Calculated properties

Q: What does HSE06 give for VPO5 in P4/nmm (started as P4/n) (remark: doubtful: it relaxed to a cell whose proportions differ from the given one's by over 8%)?
A: The volume is 12.6 Å³ per atom.
Measurements on VPO5 (Pnma) find a volume of 11.87 Å³/atom (diffraction).

Q: What does r2SCAN give for In6GaAlN8 in P3m1 (ε_biax = +1.2% in the (0001) plane)?
A: The mean electron mass is 0.08 electron masses.

Q: What does optB88-vdW give for Ba2GaO3Br in P4/nmm (remark: doubtful: it includes the strain energy of another functional's geometry)?
A: The energy of formation is -2.72 eV per atom.

Task: estimate the AK13 result for Sb4Ta2O11 in P-1 (ε_biax = +3% in the (001) plane).
Answer: calculated band gap 3.46 eV

Q: What does r²SCAN+D3(BJ) give for chlorogermane in Cmc21 (+2% (001) biaxial strain, out-of-plane dimension fixed)?
A: The calculated band gap is 5.20 eV.

Task: estimate the PBEsol result for nickel(II) titanate in R32 (R32 chemical order, 88% hetero-pairs) (remark: not the ground state).
Answer: energy of formation -2.14 eV per atom
Experimentally, NiTiO3 (trigonal) has a formation enthalpy of -1202.1 kJ/mol, or -2.4918 eV/atom (298 K).

Q: What does PET-OMat-S (machine-learned potential) give for Ni2Pt in P-3m1 (on the lattice of Ir2Pt)?
A: The elastic constant C44 is 34.37 GPa, the Poisson's ratio (Hill average) is 0.254, the longitudinal speed of sound in a polycrystal is 3.548 km/s, the transverse speed of sound in a polycrystal is 2.037 km/s and the elastic Debye temperature is 274.0 K.

Task: estimate the r2SCAN result for Ca2MnSe3 in Cmcm (NSP calculation).
Answer: lattice constant a 4.023 Å, lattice constant b 12.66 Å, lattice constant c 11.25 Å, density 4.313 g/cm³ and mean distance to the nearest neighbour 2.545 Å

Q: What does r2SCAN give for Zr5CdPb3 in P63/mcm (ε_biax = +1% in the (0001) plane)?
A: The lattice constant a is 8.967 Å, the lattice constant c is 5.969 Å, the density is 9.509 g/cm³, the mean distance to the nearest neighbour is 2.980 Å, the shortest distance from Cd to its first shell of neighbours is 2.928 Å and the longest distance from Cd to its first shell of neighbours is 2.984 Å.

Task: estimate the r2SCAN result for TaNbTe8 in P422.
Answer: volume 30.3 Å³ per atom

Task: estimate the r2SCAN result for FrK2AgAu2P2 in C2/m.
Answer: energy of formation -0.54 eV per atom

Task: estimate the r2SCAN result for Pd10CdGaAs2 in Pmmm.
Answer: energy of formation -0.46 eV per atom